Calculated properties

Calculations on NaP3O8 (No. 12) (-3% uniaxial strain along [001], other dimensions held) with QSGW yield a calculated minimum direct energy gap of 9.778 eV.

With vdW-DF2, we obtain for AlB4Sb5 (No. 44) a calculated Eg of 0.44 eV.

With GW (G0W0 from PBE), we obtain for C16H8F6O6S2 (No. 2) (at 1.5 GPa) a calculated minimum direct energy gap of 3.667 eV.

Calculations on GdRu2GeC (No. 63) with PBEsol yield a ρ of 9.572 g/cm3, a mean nearest-neighbour distance of 2.145 Å, an a-axis length of 3.871 Å, a length of lattice vector b of 11.02 Å, a unit-cell edge length c of 7.221 Å and an avg. NN distance at the Gd site (4 neighbors) of 2.698 Å.

With PET-MAD-S 1.6 (machine-learned potential), we obtain for BaAlSiF (No. 129) an average volume per atom of 21.8 A^3/atom.

Experimentally, GdMn2Si2 (I4/mmm) has a = 3.948, c = 10.468 Å (powder X-ray diffraction). With PBEsol, we obtain for GdMn2Si2 (No. 139) an a-axis length of 3.858 Å, a unit-cell edge length c of 10.26 Å, a ρ of 7.032 g/cm3, a mean nearest-neighbour distance of 2.470 Å, a shortest Si–neighbor distance in the first coordination shell of 2.338 Å and a distance from Si to its farthest first-shell neighbor of 2.489 Å.

With r²SCAN+SOC, we obtain for Au2CuIn (No. 119) (remark: doubtful: it includes the strain energy of another functional's geometry) an enthalpy of formation of -0.12 eV per atom.

Calculations on Ag4SbBi (No. 216) with PBEsol yield a wavenumber of the lowest-lying optical phonon at the Brillouin zone centre (negative if imaginary) of 17.23 cm-1.

Calculations on TaIr (No. 221) with PBEsol yield an enthalpy of formation of -0.25 eV per atom.

Calculations on WMo3TiC5 (Amm2) with PET-OMat-S (machine-learned potential) yield a G_VRH of 189.4 GPa, a Young's modulus (Voigt–Reuss–Hill average) of 473.6 GPa, a Poisson's ratio (Hill) of 0.250, a longitudinal wave speed cL in a polycrystal of 7.869 km/s, a polycrystalline shear wave velocity of 4.543 km/s and an elastic Debye temperature θD of 686.0 K.

Calculations on Ca4SbBr5 (C2/m) with PBEsol yield a polycrystalline shear wave velocity of 1.751 km/s and an elastic Debye temperature θD of 181.5 K.

Calculations on BiSb3S3Te3 (No. 44) (at 2 GPa) with HSE06 yield a calculated Eg of 0.00 eV.